First-principles data

Experimentally, Mg2GeO4 (spinel, Fd-3m) has an optical gap of 5.1 eV (film, spectroscopic ellipsometry).
Q: What does HISS give for Mg2GeO4 [Fd-3m] (-3% uniaxial strain along [001])?
A: The calculated min. direct gap is 6.695 eV, the strain energy is 6.835 meV atom⁻¹ and the uniaxial stress σ (positive in tension) is -7.298 GPa.

Task: estimate the CAM-B3LYP result for Ca2AuN [R-3m].
Answer: calculated min. direct gap 4.177 eV

Task: estimate the DFT-LDA result for YFI2 [P6_3/mmc] (+1.5% biaxial strain in the (11-20) plane).
Answer: calculated min. direct gap 2.428 eV

Task: estimate the DFT-LDA result for ordered GeS0.5Te0.5 [Cm] (-1% biaxial strain in the (001) plane).
Answer: calculated min. direct gap 0.459 eV

Experiment gives unstrained Ga2O3 (β, monoclinic, C2/m) a smallest direct gap of 4.76 eV.
Task: estimate the evGW0@PBEsol result for Rh2O3(II)-type Ga2O3 (+2% uniaxial strain along [001], other dimensions held).
Answer: calculated min. direct gap 4.409 eV

Q: What does TASK give for InAl2P3 [I-4m2]?
A: The calculated min. direct gap is 2.643 eV.

Q: What does HISS give for orthorhombic Bi2SiO5 [Cmc2_1]?
A: The calculated min. direct gap is 4.630 eV.

Q: What does r²SCAN+D4 give for N3SO2F [Cc]?
A: The calculated min. direct gap is 5.004 eV.

Q: What does HSE06 hybrid DFT give for MgZn2P2 [P-3m1]?
A: The calculated min. direct gap is 2.056 eV, the hole effective mass (harmonic mean over directions) is 0.295 m₀, the G_VRH is 41.84 GPa, the VRH Young's modulus is 106.4 GPa, the elastic constant C11 is 157.7 GPa and the elastic constant C12 is 54.88 GPa.

When BaS3 (P-421m) is measured, the optical gap is 2.6 eV (give or take 0.1, at room temperature, from a Tauc plot of transmittance, on a polycrystalline film).
Q: What does revPBE0 give for BaS3 [P-42_1m] (+1% biaxial strain in the (001) plane)?
A: The calculated min. direct gap is 3.291 eV.

Q: What does r2SCAN meta-GGA give for AlBP2 [P3m1] (at 10 GPa)?
A: The calculated min. direct gap is 1.803 eV.

Q: What does HSE06 hybrid DFT give for NaIn2ClBr2 [I4/mmm]?
A: The calculated min. direct gap is 2.457 eV and the hole effective mass (harmonic mean over directions) is 0.429 m₀.

Q: What does vdW-DF3-opt1 give for NaNCO [R-3] (on the lattice of AgNCO)?
A: The calculated min. direct gap is 4.875 eV.

Task: estimate the HSE06 hybrid DFT result for KNa2P [Pmmn] (+1.5% biaxial strain in the (001) plane).
Answer: calculated min. direct gap 0.875 eV, strain energy 1.302 meV atom⁻¹ and mean in-plane stress σ∥ (positive = tensile) 0.492 GPa

In experiments on unstrained Si (phase not stated), the smallest direct gap is 3.4 eV (4.2 K, at Γ point).
Task: estimate the SCC-DFTB (tight binding) result for hexagonal diamond Si [P63/mmc] (+1.5% biaxial strain in the (0001) plane, other dimensions held).
Answer: calculated min. direct gap 0.990 eV

Q: What does r²SCAN+rVV10 give for Cs2PbBr4 [C2/m] (+1% biaxial strain in the (010) plane)?
A: The calculated min. direct gap is 3.428 eV.

Q: What does DFT (PBEsol) give for rock-salt RaS?
A: The calculated min. direct gap is 2.204 eV.

Task: estimate the HSE06 hybrid DFT result for InGaAl4P6 [P3m1] (-1% biaxial strain in the (0001) plane).
Answer: calculated min. direct gap 2.450 eV

Q: What does HSE06 hybrid DFT give for Ag2In2SeS3 [C2]?
A: The calculated min. direct gap is 1.379 eV.

Task: estimate the HSE06 hybrid DFT result for wolframite-type GaTaO4 (+1% uniaxial strain along [100]).
Answer: calculated min. direct gap 5.378 eV

Q: What does HISS give for HgMg5S4Te2 [R3]?
A: The calculated min. direct gap is 2.683 eV, the hole effective mass (harmonic mean over directions) is 0.860 m₀, the G_VRH is 17.86 GPa, the VRH Young's modulus is 48.01 GPa, the elastic constant C11 is 77.39 GPa and the elastic constant C12 is 41.94 GPa.

Task: estimate the DFT (PBEsol) result for Ba2SH2 [P-3m1] (at 4.5 GPa).
Answer: calculated min. direct gap 1.963 eV

Task: estimate the B3LYP result for Li3F2Cl [P-3m1].
Answer: calculated min. direct gap 6.405 eV

Q: What does rVV10 give for ZnCdAl2I8 [P1]?
A: The calculated min. direct gap is 2.262 eV.